LaYMo2B2N2 (P4mm) was studied in PET-OMat-S (machine-learned potential), where its volume equals 14.0 Å³/atom.
V3Si5Ge (C2) was studied in MACE-MPA-0 (machine-learned potential), where its volume equals 12.9 Å³/atom.
Ti2Ru3Al (P4/mmm) was studied in DFT-PBEsol, where its volume equals 13.8 Å³/atom.
Ti2As (P-62m) was studied in PET-MAD-S 1.6 (machine-learned potential), where its volume equals 16.0 Å³/atom.
CaSiSeO6 (P312) was studied in HISS+SOC, where its volume equals 10.8 Å³/atom.
TiIrGeSi (Cmmm) was studied in optPBE-vdW, where its volume equals 15.0 Å³/atom.
Within BEEF-vdW, Au2CaSnS3Te (Cm) is found to have a volume of 28.5 Å³/atom.
Within DFT (LDA), silicon(IV) bromide (I-42m) (2 GPa) is found to have a volume of 26.5 Å³/atom. Experimentally, SiBr4 (P21/c) at ambient pressure has a volume of 33.91 Å³/atom (147 K, diffraction).
Hf2Au3Cu (P4mm) was studied in OFR2, where its volume equals 17.2 Å³/atom.
Within DFT-PBEsol, Zr2CoRh (P4/mmm) is found to have a volume of 16.3 Å³/atom.
MgY4Ga3 (P4/mmm) was studied in DFT (LDA), where its volume equals 22.0 Å³/atom.
Within PET-OMat-S+D3(BJ) (machine-learned potential), ordered Rb0.5K2.5P (P3m1) (+0.75% equibiaxial strain in (0001)) is found to have a volume of 35.2 Å³/atom.
Within hybrid DFT (HSE06), ZrSc3Au4 (I4mm) is found to have a volume of 20.2 Å³/atom.
Within DFT-PBEsol, MgBeGe2As4 (I-4) is found to have a volume of 22.0 Å³/atom.
Within DFT (r2SCAN), MgGeP2 (I-42d) is found to have a volume of 22.0 Å³/atom.
Within DFT (r2SCAN), PtPdTl (C2/m) is found to have a volume of 17.4 Å³/atom.
Within DFT (r2SCAN), CuPtF6 (R-3) (uniaxial strain ∥ [0001]: +2%) is found to have a volume of 12.1 Å³/atom. Measurements on unstrained CuPtF6 (P-1) find a volume of 12.28 Å³/atom (diffraction).
sulfur(VI) oxide (P21/c) was studied in SevenNet-l3i5+D3(BJ) (machine-learned potential), where its volume equals 13.6 Å³/atom. Experimentally, it has a volume of 13.78 Å³/atom (diffraction).
Within SevenNet-l3i5 (machine-learned potential), strontium scandate (Cmcm) is found to have a volume of 12.9 Å³/atom.
AuBSe2 (I-42d) was studied in MACE-MPA-0 (machine-learned potential), where its volume equals 19.7 Å³/atom.
Within DFT (r2SCAN), MgW2Si2 (P4/mbm) is found to have a volume of 14.5 Å³/atom.
Within hybrid DFT (HSE06), SrZnOTe (Cmc21) is found to have a volume of 23.9 Å³/atom.
KNa3Cu2As2 (Pm) was studied in hybrid DFT (HSE06), where its volume equals 23.1 Å³/atom.
zinc-blende indium monobismuthide was studied in r2SCAN+D3(BJ), where its volume equals 37.8 Å³/atom. In the lab, InBi (P4/nmm) shows a volume of 29.88 Å³/atom (diffraction).